First-principles data

According to DFT-PBEsol, ordered Si0.5Ge0.5 [P3m1, #156] ((10-10)-plane biaxial strain: +2%, cell clamped out of plane) has a mean nearest-neighbour (NN) spacing of 2.417 Å, a shortest bond length from Si to its first coordination sphere of 2.391 Å and a maximum first-shell bond length around silicon of 2.448 Å.
According to DFT-PBE, Ga1 In1 O6 Sc2 [P-6m2, #187] has a calculated E_g (direct) of 2.674 eV.
According to DFT-PBEsol, GeWS3Se [P3m1] has a calculated energy band gap of 0.00 eV.
At the DFT (LDA) level, Eu1 O6 Sr1 Ti2 [I-42m, #121] shows a total magnetic moment per atom of 0.68 Bohr magnetons per atom.
According to r²SCAN+rVV10, Ge1 S1 Se1 [Imma, #74] (remark: doubtful: it includes the strain energy of another functional's geometry) has a ΔE_f of -0.23 eV per atom.
According to PBEsol+D3, Al3 As1 Sb2 [P3m1, #156] has a ΔE_f of -0.18 eV per atom.
At the PW91 level, Bi1 Br1 Cl5 Cs2 In1 [I4mm, #107] shows a calculated E_g (direct) of 1.424 eV.
At the SevenNet-l3i5+D3(BJ) (machine-learned potential) level, KNaFeF4 [I4mm] (+1% uniaxial strain along [001]) shows an elastic strain energy of 0.329 meV/atom and a uniaxial tensile stress (negative in compression) of 0.685 GPa.
At the PET-OMat-S (machine-learned potential) level, O8 V3 W1 [Cmmm, #65] shows a lowest zone-center optical phonon frequency (negative if imaginary) of -663.2 1/cm.
According to optB88-vdW, D022 VPt3 [I4/mmm] (-1% uniaxial strain along [110]) has a total magnetic moment per atom of 0.15 Bohr magnetons per atom. When unstrained VPt3 (I4/mmm) is measured, the saturation moment per atom is 0.025 μB (4.2 K, high-field magnetization to 150 kOe).
At the DFT (LDA) level, CoNiIn [P3m1] (+2% biaxial strain in the (0001) plane) shows a near-Fermi-level density of states (DOS, window half-width ≈ 0.2 eV) of 1.183 states/eV per atom, a spin polarization near the Fermi level of -49.93 % and a largest atomic spin magnetic moment of 1.023 Bohr magnetons.
According to DFT-r2SCAN, Mo1 Nb1 Si6 W1 [Fmm2, #42] has a near-Fermi-level density of states (DOS, window half-width ≈ 0.2 eV) of 0.270 states/eV per atom.
At the PET-OMat-S (machine-learned potential) level, Co1 Ni2 Pt1 [R-3m, #166] shows a ΔE_f of 0.01 eV per atom.
At the DFT (LDA) level, ZnWO4 [P2/c] (-1.5% uniaxial strain along [100]) shows a volume of 10.5 Å^3/atom. In the lab, unstrained ZnWO4 (P2/c) shows a volume of 11.07 Å³/atom (293 K, diffraction).
At the HSE06@PBE level, a freestanding sheet of GaS (gallium(II) sulfide) shows a calculated energy band gap of 3.14 eV.
At the DFT-PBEsol level, FeSb2 (iron diantimonide) [I4/mcm, #140] (+0.5% [001] uniaxial strain) shows a volume of 18.7 Å^3/atom. Measurements on unstrained FeSb2 (Pnnm) find a volume of 20.32 Å³/atom (diffraction).
At the DFT (LDA) level, WMoSeSTe2 [P3m1] (-1.6% uniaxial strain along [11-20]) shows a hole conductivity effective mass (directional harmonic mean) of 1.184 m_e.
At the DFT-PBEsol level, Cd5HgS3Se3 [Cm] (+2% biaxial strain in the (001) plane) shows a volume of 27.0 Å^3/atom.
According to r²SCAN+D3(BJ), ordered Ge0.5Si1.5C3 [Cm, #8] ((010)-plane biaxial strain: +2.4%) has a near-Fermi-level density of states (DOS, window half-width ≈ 0.2 eV) of 0.143 states/eV per atom.
According to PET-OMat-S (machine-learned potential), anatase titanium dioxide [I41/amd, #141] has a volume of 11.7 Å^3/atom. In experiments on TiO2 (I41/amd), the volume is 11.17 Å³/atom (diffraction).
According to DFT-r2SCAN, ZnSiP2 (zinc silicon phosphide) [P4/mmm, #123] has a near-Fermi-level density of states (DOS, window half-width ≈ 0.2 eV) of 0.383 states/eV per atom.
According to GFN1-xTB (tight binding), ordered W0.25Mo0.75S2 [Imm2, #44] ((010)-plane biaxial strain: -0.75%) (remark: doubtful: it relaxed to a cell whose proportions differ from the given one's by over 8%) has a calculated energy band gap of 1.17 eV.
At the PBE+D3(BJ) level, Br1 In3 O4 [P4/mmm, #123] (remark: doubtful) shows a near-Fermi-level density of states (DOS, window half-width ≈ 0.2 eV) of 0.024 states/eV per atom.
According to DFT-PBE, Al2 Ca1 Hf1 O6 [Imm2, #44] has a ΔE_f of -3.08 eV per atom.
According to DFT-r2SCAN, Ga1 Ni6 Si1 [P4/mmm, #123] (+1% [110] uniaxial strain) has a calculated energy band gap of 0.00 eV.
At the DFT (LDA) level, C3 Ta2 V1 [C2/c, #15] (+1.12% shear, axes [100] and [010]) shows a calculated energy band gap of 0.00 eV.
At the optB88-vdW level, LiBiCl4 [C2/m] (remark: doubtful) shows a hole conductivity effective mass (directional harmonic mean) of 1.562 m_e.
At the PBE+U level, Co1 F6 K2 Mg1 [P4/mmm, #123] shows a total magnetic moment per atom of 0.00 Bohr magnetons per atom.
At the DFT-r2SCAN level, Li2MnP2O7 [C2/c] shows a largest atomic spin magnetic moment of 4.550 Bohr magnetons.
At the SevenNet-l3i5 (machine-learned potential) level, S5 Sn3 Zn2 [I4/mmm, #139] shows a lowest zone-center optical phonon frequency (negative if imaginary) of -111.6 1/cm.
At the DFT-PBE level, Ag1 H3 Li2 [C2/m, #12] shows a volume of 9.1 Å^3/atom.
According to revTPSS, ordered Zr0.5Ti0.5Si [Pmc21, #26] (remark: doubtful: it includes the strain energy of another functional's geometry) has a ΔE_f of -0.95 eV per atom.